Crystal & Symmetry & System & Theory & Remark & Result & experiment \\
\hline
Co$_{5}$Ni & P2/m, #10 & +1.5% biaxial strain in the (001) plane & PBEsol & - & calculated bandgap energy 0.00 eV & - \\
Al$_{3}$PAsSb & P3m1, #156 & at 2 GPa & PET-MAD-S 1.6 (machine-learned potential) & - & V/N 23.5 Å^3/atom & - \\
YLu2ScO6 & R3 & +0.5% biaxial strain in the (11-20) plane & PBEsol & - & electron effective mass m* 0.50 m_e & - \\
wurtzite GaAs & P63mc & +1.2% biaxial strain in the (0001) plane & LDA & - & V/N 22.6 Å^3/atom & unstrained GaAs (F-43m): volume = 22.59 Å³/atom (diffraction) \\
ordered Hf$_{0.5}$Ti$_{0.5}$WO$_{4}$ & Cmmm, #65 & +1% uniaxial strain along [001], other dimensions held & SevenNet-l3i5 (machine-learned potential) & doubtful: it relaxed to a cell whose proportions differ from the given one's by over 8% & total energy per atom referenced to zero strain 1.455 meV atom⁻¹; axial stress under uniaxial loading (tensile positive) 3.838 GPa & - \\
B2 NiMn & Pm$\bar{3}$m, #221 & - & LDA & - & electronic density of states near the Fermi level (within about 0.2 eV) 1.084 states/eV per atom; spin polarisation near the Fermi level -32.79 %; maximum local spin moment 3.208 Bohr magnetons & - \\
TiSi & P6$_{3}$/mmc, #194 & - & PBE & - & electronic density of states near the Fermi level (within about 0.2 eV) 0.263 states/eV per atom & - \\
ordered Mg$_{0.125}$Zn$_{0.875}$O & Pm, #6 & - & PBE & - & minimum first-shell distance around O 1.981 Å; maximum distance from O to its first-shell neighbors 2.012 Å & - \\
Eu$_{2}$Cu$_{3}$Si$_{5}$ & Ibam, #72 & - & PBE+U & - & net spin moment 1.39 μB per atom & - \\
ordered CdSe$_{0.5}$S$_{0.5}$ & Pmn2$_{1}$, #31 & +0.5% biaxial strain in the (001) plane & PBE & - & maximum distance from Se to its first-shell neighbors 2.686 Å; out-of-plane strain ε$_{⊥}$ for the (001) orientation -0.704 % & - \\
Hg4Se3Te & P3m1 & - & Stillinger-Weber (force field) & without LO-TO splitting & highest optical phonon frequency at Γ 212 cm-1 & - \\
VNbSe$_{4}$ & P2$_{1}$/c, #14 & spins ferromagnetic & HSEsol & - & calculated bandgap energy 0.00 eV & - \\
orthorhombic LaTaO$_{4}$ & - & - & PBE & doubtful & reciprocal of the direction-averaged inverse hole effective mass 2.774 m_e & - \\
TaRuCoAl & P4mm, #99 & - & PET-OMat-S (machine-learned potential) & - & V/N 14.1 Å^3/atom & - \\
Ti5SnN6 & C2/m & +1.5% biaxial strain in the (001) plane & PET-MAD-S 1.6 (machine-learned potential) & - & V/N 10.3 Å^3/atom & - \\
ZrSnSe$_{4}$ & - & 2D sheet, on the lattice of ZrSnS4 & WC & - & electronic density of states near the Fermi level (within about 0.2 eV) 0.210 states/eV per atom & - \\
MnO$_{2}$ & P4$_{2}$nm, #102 & - & LAK & - & reciprocal of the direction-averaged inverse hole effective mass 1.759 m_e; maximum local spin moment 2.751 Bohr magnetons & MnO2 (P42/mnm): ordered moment = 2.34 μB (for Mn) \\
ordered PbGe$_{0.5}$Sn$_{0.5}$ & Pmm2, #25 & - & PET-MAD-S 1.6 (machine-learned potential) & - & lowest Γ-point phonon frequency excluding acoustic modes (imaginary reported as negative) 21.66 cm-1 & - \\
PtNiSi$_{2}$ & Pmc2$_{1}$, #26 & - & r2SCAN & - & maximum distance from Si to its first-shell neighbors 2.743 Å & - \\
Ba$_{3}$ZrTi$_{2}$O$_{9}$ & Amm2, #38 & +2% biaxial strain in the (001) plane & r2SCAN & - & maximum distance from Ti to its first-shell neighbors 2.145 Å; out-of-plane strain ε$_{⊥}$ for the (001) orientation -0.911 % & - \\
HgZnTe2 & P-4m2 & -0.75% uniaxial strain along [110] & PET-OMat-S+D3(BJ) (machine-learned potential) & - & total energy per atom referenced to zero strain 0.114 meV atom⁻¹; axial stress under uniaxial loading (tensile positive) -0.178 GPa & - \\
ordered In$_{0.5}$Ga$_{0.5}$P & P3m1, #156 & - & PBE & - & G$_{VRH}$ 37.89 GPa; VRH-averaged elastic modulus E 95.23 GPa; elastic tensor component C$_{11}$ 117.3 GPa; elastic tensor component C$_{12}$ 41.89 GPa; elastic tensor component C$_{13}$ 30.85 GPa & - \\
ordered Mo$_{0.5}$W$_{0.5}$O$_{3}$ & P4mm, #99 & +1.2% biaxial strain in the (110) plane & CHGNet 0.3.0 (machine-learned potential) & - & V/N 14.8 Å^3/atom & - \\
Li$_{4}$NbCu$_{3}$O$_{8}$ & C2/m, #12 & - & HSE06 & - & maximum local spin moment 1.002 Bohr magnetons & - \\